formula, symmetry, system, method, atomic volume [Å^3/atom], measured
Zn4P2IBr, P3m1, periodic 2/2 multilayer, PBE+D3(BJ), 24.3, -
SiGe, Pmma, 2 + 2 superlattice, r2SCAN meta-GGA, 21.3, -
intermetallic NiFe2Co, P-6m2, -, PET-OMat-S (machine-learned potential), 11.2, -
HgCdSSe, R3m, -, DFT (PBE), 28.4, -
C15 Al2Ca, -, -, DFT (PBEsol), 20.9, volume 21.49 Å³/atom (diffraction)
GaAlIn2PAs3, R3m, periodic 2/2 multilayer, PET-MAD-S 1.6 (machine-learned potential), 24.9, -
intermetallic MoRu2Co, P-6m2, -, DFT (PBE), 13.7, -
indium gallium nitride (In2GaN3), P3m1, -, GFN1-xTB (tight binding), 15.7, -
intermetallic TaNbW2Mo2, Aem2, periodic 2/2 multilayer, SevenNet-l3i5 (machine-learned potential), 16.7, -
VZrSiGe, Pmm2, -, DFT-LDA, 15.7, -
intermetallic FePt2Ni, Pmmm, -, PET-OMat-S (machine-learned potential), 13.2, -
intermetallic Co2AgPd, P-6m2, periodic 4/4 multilayer, EAM (force field), 13.7, -
Pd3CoSeSTe2, P3m1, 1 + 1 superlattice, DFT (PBE), 18.9, -
Zn2SeS, Cm, -, SevenNet-l3i5 (machine-learned potential), 22.0, -
Pd2CoNiSi4, P21/m, 2 + 2 superlattice, optB88-vdW, 13.4, -
Mg2Na2SbAs, Pccm, periodic 2/2 multilayer, PET-MAD-S 1.6 (machine-learned potential), 24.9, -